DFT results

1. tetragonal KIn₂ClBr₂ in I4/mmm, no. 139: PBEsol conduction-band effective mass 0.30 m₀
2. Pt3Cu in I4/mmm: LDA atomic volume 14.0 Å^3/atom
3. rhombohedral Pb₃GeO₆ in R3̄, no. 148, on the lattice of Pb3SnO6: PBEsol (remark: doubtful) mean electronic dielectric constant ε∞ 12.49, directionally averaged long-wavelength refractive index 3.535
4. monoclinic CaThI₂Br₄ in C2, no. 5: HSE06+D3(BJ) (remark: doubtful) harmonic mean of the directional hole effective masses 1.898 m₀
5. monoclinic Ga₃PAsSb in Cm, no. 8: HSE06 calculated bandgap 1.19 eV
6. rhombohedral Al₄PAs₂Sb in R3m, no. 160: r2SCAN atomic volume 23.8 Å^3/atom
7. TiO₂-II: PET-OMat-S (machine-learned potential) isotropic average of the lattice thermal conductivity tensor at 300 K 5.394 W/(m·K), Tr(κL)/3 at 300 K with zero isotopic mass variance 5.410 W/(m·K) [measured: TiO2 (phase not stated): thermal conductivity 9 W/(m K) (approximate value)]
8. elpasolite Cs₂NaInCl₆: MACE-MPA-0 (machine-learned potential) E_form -1.79 eV atom⁻¹
9. 4H-Ge, started as P63/mmc: r2SCAN atomic volume 22.8 Å^3/atom [measured: Ge (Fd-3m): volume 22.63 Å³/atom (diffraction)]
10. monoclinic TeSe₂ in C2/m, no. 12, -1% uniaxial strain along [001]: LDA calculated direct gap Eg,dir 0.687 eV
11. Al3Ga2N4As in R3m: HSE12s calculated bandgap 0.00 eV
12. Ce2O2S in P-3m1, on the lattice of Sm2O2S: HSE06 net spin moment 0.40 μB per atom